First-principles data

Formula; Space group; Case; experiment; Method; Calculated direct gap E_g,dir [eV]
In3GaP4; Amm2; +0.75% biaxial strain in the (001) plane; In0.75Ga0.25P (P63mc): band gap 1.6 eV (nanostructure, 10 K, photoluminescence assigned to band-to-band emission); GLLB-SC; 1.340
cristobalite-type BAsO₄; -; +0.75% biaxial strain in the (110) plane; -; GGA-PBEsol; 4.847
Sc₂GaN₃; No. 164; -1.6% uniaxial strain along [11-20]; -; GGA-PBE; 1.904
MoSSe; -; sheet, +2% biaxial strain in its plane; -; GGA-PBEsol; 1.436
InGa3O6; Cm; at 6 GPa; In0.5Ga1.5O3 (alloy, monoclinic beta-Ga2O3 type (dominant), C2/m): band gap 4.55 eV (film); HSE06@PBE; 3.664
ordered Ge₁.₅Sn₁.₅N₄; No. 174; -1.2% biaxial strain in the (0001) plane; -; HSE06@PBE; 1.872
hexagonal K₃Sb; -; at 1.5 GPa; K3Sb (α, P63/mmc) at ambient pressure: band gap 1.1 eV; HSE06 hybrid DFT; 1.161
ordered Mg₀.₅Zn₀.₅O; No. 8; -; Mg0.5Zn0.5O (alloy, P63mc): band gap 4.5 eV (film); HSE06@PBE; 3.592